According to DFT-PBEsol, FeZnSn₈ (#21) (remark: doubtful: it includes the strain energy of another functional's geometry) has a ΔHf of 0.0 eV/atom.
According to DFT-PBE, HfTiCu₂Ge₂ (#63) has a ΔHf of -0.5 eV/atom.
At the MACE-MPA-0 (machine-learned potential) level, EuCaTi₂O₆ (#123) shows a ΔHf of -3.3 eV/atom.
At the DFT (LDA) level, InGa₂AlO₆ (#146) (remark: doubtful: it includes the strain energy of another functional's geometry) shows a ΔHf of -2.3 eV/atom.
According to DFT-PBE, KLaSn₂O₆ (#123) (remark: doubtful: it includes the strain energy of another functional's geometry) has a ΔHf of -2.1 eV/atom.
At the SevenNet-0 (machine-learned potential) level, Ba₂Cu₃O₄Cl₂ (#139) shows a ΔHf of -1.6 eV/atom.
At the DFT-PBEsol level, an isolated sheet of NbSnS₄ shows a ΔHf of -0.5 eV/atom.
According to DFT-PBEsol, Ge₂SnTiO₆ (#99) has a ΔHf of -1.8 eV/atom.
According to MACE-MPA-0 (machine-learned potential), CoPtPAs (#25) has a ΔHf of -0.3 eV/atom.
At the DFT-PBE level, Mo₂NbGe₆ (#21) shows a ΔHf of -0.2 eV/atom.
According to MS2, CsCl-type LaHg (#221) (remark: doubtful: it includes the strain energy of another functional's geometry) has a ΔHf of -0.6 eV/atom.
According to DFT-r2SCAN, GeC (#160) has a ΔHf of 0.3 eV/atom.
According to PET-OMat-S (machine-learned potential), an isolated sheet of SnSeTe has a ΔHf of -0.2 eV/atom.
At the DFT (LDA) level, orthorhombic Cr₃C₂ (remark: doubtful: it includes the strain energy of another functional's geometry) shows a ΔHf of -0.2 eV/atom. As measured, it has a formation enthalpy of -21.008 kcal/mol (298 K).
According to SCAN, Na₂CsS₃ (#38) (remark: doubtful: it includes the strain energy of another functional's geometry) has a ΔHf of -1.0 eV/atom.
According to rSCAN, breithauptite (NiSb) has a ΔHf of -0.3 eV/atom. When it is measured, the formation enthalpy is -68 kJ/mol, or -0.35 eV/atom.
According to DFT-PBE, GeSi₄C₄Sn (#156) has a ΔHf of 0.3 eV/atom.
According to DFT-PBEsol, cubic BaTiO3 (Pm-3m) has a ΔHf of -3.2 eV/atom. Experiment gives BaTiO3 (P4mm) a formation enthalpy of -1660 kJ/mol, or -3.441 eV/atom (298 K, Barin's thermochemical tables).
At the MACE-MPA-0 (machine-learned potential) level, CaRuO₂S (#123) shows a ΔHf of -1.3 eV/atom.
At the DFT-r2SCAN level, GeSb₂S₄ (#119) shows a ΔHf of -0.1 eV/atom.
At the DFT-PBE level, InBN2 (R3m) shows a ΔHf of 0.2 eV/atom.
At the DFT-r2SCAN level, Li₈PbGeO₈ (#38) (remark: doubtful: it includes the strain energy of another functional's geometry) shows a ΔHf of -1.9 eV/atom.
At the DFT-r2SCAN level, ordered Rb₀.₅Li₀.₅Au (#123) (remark: doubtful: it includes the strain energy of another functional's geometry) shows a ΔHf of -0.3 eV/atom.
According to PET-OMat-S (machine-learned potential), NaBiTe2 (R3m) (remark: doubtful: it relaxed to a cell whose proportions differ from the given one's by over 8%) has a ΔHf of -0.4 eV/atom.
According to r2SCAN+SOC, KTi₂CP (#99) (remark: doubtful: it includes the strain energy of another functional's geometry) has a ΔHf of -0.6 eV/atom.
At the DFT-PBE level, SnZr₅N₈ (#166) shows a ΔHf of -1.2 eV/atom.
According to DFT-r2SCAN, MoSeTe (#186) (remark: doubtful: it includes the strain energy of another functional's geometry) has a ΔHf of -0.5 eV/atom.
At the vdW-DF-C09 level, CaCu₃Ru₄O₁₂ (#204) (remark: doubtful) shows a ΔHf of -1.3 eV/atom.
According to DFT-r2SCAN, NbRuMo2 (Fm-3m) (remark: doubtful: it includes the strain energy of another functional's geometry) has a ΔHf of 0.1 eV/atom.
According to DFT (LDA), HfSSe (#12) (remark: doubtful: it includes the strain energy of another functional's geometry) has a ΔHf of -1.5 eV/atom.
According to DFT-PBEsol, ordered Sc₀.₅Al₀.₅N (#123) has a ΔHf of -1.6 eV/atom.
At the DFT (LDA) level, B3N2P (Imm2) shows a ΔHf of -0.8 eV/atom.